First-principles data

trigonal SrTa2O6 [P-31m], spin-paired calculation
functional: r2SCAN
mean atomic volume: 14.4 Å³ per atom
measured: SrTa2O6 (Pnma): volume = 13.12 Å³/atom (diffraction)

orthorhombic KLi2AlF6 [Imm2]
functional: r²SCAN+rVV10
net magnetization: 0.00 μB per atom

PtSbP [P213]
functional: HSE06+D3
calculated band gap: 0.93 eV

tetragonal Ta2Te [P4/nmm]
functional: PBEsol with the coupling to phonons
electronic specific heat coefficient γ: 12.69 mJ/(mol K²)